Calculations on monoclinic arsenic triselenide (space group P21/c) with r2SCAN+rVV10 yield an atomic volume of 26.1 Å3/atom. Experiment gives it a volume of 25.93 Å³/atom (diffraction).

With r2SCAN+rVV10, we obtain for breithauptite (NiSb) (space group P63/mmc) an atomic volume of 16.9 Å3/atom. Experiment gives NiSb (P63/mmc) a volume of 17.28 Å³/atom (diffraction).

Calculations on KCuCO3 (space group P21/m) with r2SCAN+rVV10 yield an atomic volume of 13.4 Å3/atom.

Calculations on NbS2Br2 (space group C2/m) with optB86b-vdW yield an atomic volume of 24.2 Å3/atom.

With r2SCAN, we obtain for Sr11In4 (space group Pm-3m) (NSP calculation) an atomic volume of 40.3 Å3/atom.

Calculations on Hf2CoCuSn2 (space group I-42d) with r2SCAN yield an atomic volume of 18.9 Å3/atom.

With r2SCAN+rVV10, we obtain for Rb2AgCeCl6 (space group Fm-3m) an atomic volume of 31.2 Å3/atom.

With r2SCAN, we obtain for SrNbVO6 (space group Cm) an atomic volume of 13.8 Å3/atom.

Calculations on ScZrCu2 (space group P4/mmm) (NSP calculation) with r2SCAN yield an atomic volume of 17.1 Å3/atom.

Calculations on PbSnS2 (space group P21/m) with r2SCAN+rVV10 yield an atomic volume of 25.3 Å3/atom.

With r2SCAN+rVV10, we obtain for BaAs3 (space group C2/m) an atomic volume of 27.4 Å3/atom.

Calculations on CsPbSn4 (space group P6/mmm) with r2SCAN+rVV10 yield an atomic volume of 33.8 Å3/atom.

Calculations on filled skutterudite UPt4Ge12 with r2SCAN yield an atomic volume of 18.9 Å3/atom.

With r2SCAN, we obtain for Pa2MoOs3Al8 (space group Cmcm) an atomic volume of 16.8 Å3/atom.

Calculations on Zn2Al3Sb3Te2 (space group C2) with r2SCAN+rVV10 yield an atomic volume of 28.8 Å3/atom.

Calculations on LiCoO2 (space group P63mc) (no spin) with r2SCAN+U yield an atomic volume of 8.6 Å3/atom. When LiCoO2 (R-3m) is measured, the volume is 8.04 Å³/atom (298 K, diffraction).

Calculations on Nb2C (space group P-3m1) with r2SCAN yield an atomic volume of 14.1 Å3/atom.

Calculations on PtAlO2 (space group R-3m) with HSE06 yield an atomic volume of 10.3 Å3/atom.

With r2SCAN, we obtain for Th2Si (space group I4/m) an atomic volume of 27.3 Å3/atom.

Calculations on Ba6Ge (space group P-31m) with r2SCAN yield an atomic volume of 62.1 Å3/atom.

With r2SCAN+rVV10, we obtain for KGeIF2 (space group P21/m) an atomic volume of 26.0 Å3/atom.

With r2SCAN, we obtain for Na2LiSbS4 (space group I-42m) an atomic volume of 21.8 Å3/atom.

Calculations on Mg5Ti2Si2C (space group P-3m1) with r2SCAN yield an atomic volume of 17.5 Å3/atom.

With r2SCAN, we obtain for AcPt2 (space group P6/mmm) an atomic volume of 24.6 Å3/atom.

Calculations on double perovskite Cs2KInF6 with r2SCAN yield an atomic volume of 19.8 Å3/atom.

Calculations on Rb2Hg3Sn2F12 (space group C2/m) with r2SCAN+rVV10 yield an atomic volume of 16.9 Å3/atom.

With HSE06, we obtain for Rb2GaCl7 (space group P21/m) an atomic volume of 33.9 Å3/atom.

Calculations on Y3Zr2Sn3Si (space group P63/mcm) with r2SCAN yield an atomic volume of 24.2 Å3/atom.

Calculations on cubic indium oxide with r2SCAN yield an atomic volume of 13.1 Å3/atom. In experiments on In2O3 (Ia-3), the volume is 12.94 Å³/atom (diffraction).

With r2SCAN+rVV10, we obtain for Mn2TiS6 (space group P-3m1) an atomic volume of 18.6 Å3/atom.

Calculations on Sc2Ir3AuZn2 (space group P4/mmm) (NSP calculation) with r2SCAN yield an atomic volume of 15.5 Å3/atom.

Calculations on Pb5Sn(CO3)6 (space group Cm) with r2SCAN yield an atomic volume of 13.2 Å3/atom.